Calculations on ZnAgBr3 [C2/m, monoclinic] with hybrid DFT (HSE06) yield a calculated electronic band gap of 3.11 eV.

Calculations on Ba2CuAs2O8 [C2/m, monoclinic] with hybrid DFT (HSE06) yield a calculated electronic band gap of 4.19 eV.

Calculations on MgV4Sb2(PO4)6 [C2] with hybrid DFT (HSE06) yield a calculated electronic band gap of 1.34 eV.

Calculations on TlNiPaS3 [Cmcm] with hybrid DFT (HSE06) yield a calculated electronic band gap of 1.41 eV.

With hybrid DFT (HSE06), we obtain for BaLa3Ni2O8 [Amm2] a calculated electronic band gap of 1.42 eV.

With hybrid DFT (HSE06), we obtain for WO5P [P212121, orthorhombic] a calculated electronic band gap of 0.91 eV.

Calculations on NpTl4O5 [I4/m, tetragonal] with hybrid DFT (HSE06) yield a calculated electronic band gap of 2.47 eV.

Calculations on SnNiAg2F8 [P2/m, monoclinic] with hybrid DFT (HSE06) yield a calculated electronic band gap of 3.15 eV.

With DFT (r2SCAN), we obtain for CuCo2Ti3 [P4/mmm, tetragonal] a calculated electronic band gap of 0.00 eV.

With DFT (r2SCAN), we obtain for Zn4PtLa5 [P4/mmm, tetragonal] a calculated electronic band gap of 0.00 eV.

Calculations on BaHfB2O6 [R-3c, rhombohedral] with hybrid DFT (HSE06) yield a calculated electronic band gap of 6.59 eV.

Calculations on GaScBa2S5 [Cmc21, orthorhombic] with hybrid DFT (HSE06) yield a calculated electronic band gap of 2.83 eV.

With hybrid DFT (HSE06), we obtain for Ni5Pd7 [C2/m] a calculated electronic band gap of 0.00 eV.

With hybrid DFT (HSE06), we obtain for RbZr2As3O12 [R-3c, rhombohedral] a calculated electronic band gap of 6.47 eV.

With hybrid DFT (HSE06), we obtain for C8H18Cl2Cu2S2 [P21/c, monoclinic] a calculated electronic band gap of 4.73 eV.

With GW (G₀W₀@r2SCAN), we obtain for SiAsS [P-1] a calculated electronic band gap of 2.32 eV.

Calculations on AlCuBr4 [P-42c, tetragonal] with hybrid DFT (HSE06) yield a calculated electronic band gap of 3.99 eV. When it is measured, the optical gap is 4.39 eV (powder, diffuse reflectance onset).

With hybrid DFT (HSE06), we obtain for RbSrOs2O8 [C2/m] a calculated electronic band gap of 0.00 eV.

With hybrid DFT (HSE06), we obtain for CHN5O2 [P21, monoclinic] a calculated electronic band gap of 4.86 eV.

Calculations on Al2InPdSc4 [R-3m, rhombohedral] with DFT (r2SCAN) yield a calculated electronic band gap of 0.00 eV.

Calculations on Hg2BiTlBr4 [Cm, monoclinic] with r2SCAN+rVV10 yield a calculated electronic band gap of 0.64 eV.

With r2SCAN+U, we obtain for V4MgO10 [Pm, monoclinic] a calculated electronic band gap of 1.14 eV.

Calculations on TlCu2Se2O6 [P-1, triclinic] with hybrid DFT (HSE06) yield a calculated electronic band gap of 0.28 eV.

Calculations on Pd2SrSb2 [P21/m, monoclinic] with hybrid DFT (HSE06) yield a calculated electronic band gap of 0.00 eV. Experiment gives Pd2SrSb2 (I4/mmm) a band gap of 0 eV (a metal, no gap).